DFT results

GGA-PBEsol gives ZrSiC2 (P4/mmm) (remark: without LO-TO splitting) a highest optical phonon frequency at Γ of 658 cm^-1.

GGA-PBE gives AsCd2Cl (P3m1) (-3.6% biaxial strain in the (0001) plane, other dimensions held) (remark: without LO-TO splitting) a highest optical phonon frequency at Γ of 240 cm^-1.

r²SCAN gives vacancy-ordered double perovskite Cl6Cs2Te (Fm-3m) (remark: without LO-TO splitting) a highest optical phonon frequency at Γ of 280 cm^-1. In the lab, it shows a highest zone-centre phonon of 286 cm⁻¹ (powder, Raman).

PET-OMAD-S (machine-learned potential) gives TiZr2TaSi4 (Pmm2) (remark: without LO-TO splitting) a highest optical phonon frequency at Γ of 382 cm^-1.

GGA-PBEsol gives vanadium niobium oxide (VNbO4) (P-4m2) (remark: without LO-TO splitting) a highest optical phonon frequency at Γ of 679 cm^-1.

PET-MAD-S 1.6 (machine-learned potential) predicts that aluminum sulfide (Al2S3) (R-3c) (+1.5% biaxial strain in the (0001) plane) (remark: without LO-TO splitting) has a highest optical phonon frequency at Γ of 412 cm^-1.

GGA-PBEsol gives B2GaN3 (Imm2) (-0.8% biaxial strain in the (001) plane) (remark: without LO-TO splitting) a highest optical phonon frequency at Γ of 965 cm^-1.

GFN1-xTB (tight binding) gives AlAs2B3N2 (P3m1) (remark: without LO-TO splitting) a highest optical phonon frequency at Γ of 983 cm^-1.

GFN1-xTB (tight binding) predicts that cadmium zinc gallium oxide (CdZnGa4O8) (C2/m) (remark: without LO-TO splitting) has a highest optical phonon frequency at Γ of 517 cm^-1.

SevenNet-l3i5 (machine-learned potential) predicts that intermetallic CsK3 (Fm-3m) (remark: without LO-TO splitting) has a highest optical phonon frequency at Γ of 35 cm^-1.

GGA-PBEsol predicts that CO4Si (F-43m) (remark: without LO-TO splitting) has a highest optical phonon frequency at Γ of 1304 cm^-1.

GGA-PBEsol predicts that cadmium scandium gallium carbide (CdScGaC2) (P-4m2) (on the lattice of MgScGaC2) (remark: without LO-TO splitting) has a highest optical phonon frequency at Γ of 518 cm^-1.

MACE-MPA-0 (machine-learned potential) predicts that Ga2GeO7Si (Cm) (remark: without LO-TO splitting) has a highest optical phonon frequency at Γ of 1001 cm^-1.

GGA-PBE gives Pb2ZrTiO6 (Pmm2) (remark: without LO-TO splitting) a highest optical phonon frequency at Γ of 718 cm^-1.

PET-OMAD-S (machine-learned potential) gives rock-salt ScS (Fm-3m) (+1.5% biaxial strain in the (110) plane) (remark: without LO-TO splitting) a highest optical phonon frequency at Γ of 331 cm^-1.

MACE-MPA-0 (machine-learned potential) gives PbSe (F-43m) (remark: without LO-TO splitting) a highest optical phonon frequency at Γ of 122 cm^-1. Experiment gives PbSe (Fm-3m) a zone-centre TO phonon of 5.4 meV, or 43.6 cm⁻¹ (far-infrared reflection).